Computed values

Q: What does GGA-PBEsol give for NaTbSe$_2$ [R-3m] ((11-20) plane strained biaxially by -1.5%)?
A: The magnetization M is 1.50 μB per atom.

Task: estimate the DFT-LDA result for CoPt$_5$ [C2/m] (P = 16 GPa).
Answer: magnetization M 0.49 μB per atom

Q: What does r2SCAN-L give for RuCoSi [P4/nmm]?
A: The magnetization M is 0.39 μB per atom.

Q: What does GGA-PBEsol give for Ca$_2$NiO$_4$ [I4/mmm] (FM state)?
A: The magnetization M is 0.06 μB per atom.

Task: estimate the r2SCAN meta-GGA result for La$_2$NiO$_4$ [I4/mmm] (+4.5% [001] uniaxial strain, lateral dimensions fixed) (remark: not the ground state).
Answer: magnetization M 0.28 μB per atom

Task: estimate the HSE06 hybrid DFT result for SmSF [P4/nmm] (P = 12 GPa).
Answer: magnetization M 1.67 μB per atom

Q: What does GGA-PBEsol give for CsRb$_2$RhO$_4$ [I-4m2] (under uniaxial strain of -1% in the [001] direction)?
A: The magnetization M is 0.25 μB per atom.

Q: What does GGA-PBEsol give for CoRh$_4$ [I4/m]?
A: The magnetization M is 0.38 μB per atom.

Experimentally, unstrained FeCo2Ge (Fm-3m) has a saturation moment per atom of 1.39 μB (at 4.2 or 5 K).
Q: What does SOGGA give for Heusler FeCo$_2$Ge [Fm-3m] ((110) plane strained biaxially by -1%)?
A: The magnetization M is 1.33 μB per atom.

Task: estimate the r2SCAN meta-GGA result for FeCo$_5$Al$_2$ [I4/mmm].
Answer: magnetization M 1.34 μB per atom

Q: What does GGA-PBEsol give for Fe$_6$Al$_2$O [Fm-3m]?
A: The magnetization M is 0.86 μB per atom.

Task: estimate the GGA-PBEsol result for Co$_4$Ga [I4/m] ((001)-layered antiferromagnetic order).
Answer: magnetization M 0.00 μB per atom

Task: estimate the GGA-PBEsol result for Mn$_2$CoPt$_2$Pd$_3$ [Amm2] (P = 20 GPa).
Answer: magnetization M 1.18 μB per atom

In experiments on FePt3 (disordered fcc, Fm-3m) at ambient pressure, the saturation moment per atom is 1 μB (disordered by cold working, low temperature).
Task: estimate the r2SCAN meta-GGA result for isoferroplatinum (FePt$_3$) (P = 10 GPa) (remark: not the ground state).
Answer: magnetization M 1.15 μB per atom

Q: What does DFT-LDA give for CuPbF$_6$ [R-3]?
A: The magnetization M is 0.12 μB per atom.

In experiments on unstrained MnCo2Ge (Fm-3m), the saturation moment per atom is 1.232 μB.
Q: What does HISS give for MnCo$_2$Ge [Fm-3m] ((111) plane strained biaxially by +2%)?
A: The magnetization M is 2.02 μB per atom.

Task: estimate the BEEF-vdW result for Ti2TaMoCo12 [Fmm2] (at 2.5 GPa).
Answer: magnetization M 0.49 μB per atom

Q: What does PBEsol+SOC give for DyHgPb [F-43m]?
A: The magnetization M is 1.46 μB per atom.

Task: estimate the rMS-RPBEl result for Fe$_3$CoMnNi [P4mm] ((001) plane strained biaxially by +1.6%).
Answer: magnetization M 1.89 μB per atom

Q: What does GGA-PBEsol give for W3VS6Se2 [P3m1]?
A: The magnetization M is 0.07 μB per atom.

Q: What does optB88-vdW+SOC give for Fe$_2$CoPt$_3$ [P2/m]?
A: The magnetization M is 1.45 μB per atom.

Q: What does r2SCAN meta-GGA give for Ti$_4$CoAg$_3$ [P4/mmm]?
A: The magnetization M is 0.52 μB per atom.

Task: estimate the MN15-L result for alpha-oxygen ((100) plane strained biaxially by -4.5%).
Answer: magnetization M 1.00 μB per atom

Task: estimate the r2SCAN meta-GGA result for RbCrF$_3$ [C2/m].
Answer: magnetization M 0.80 μB per atom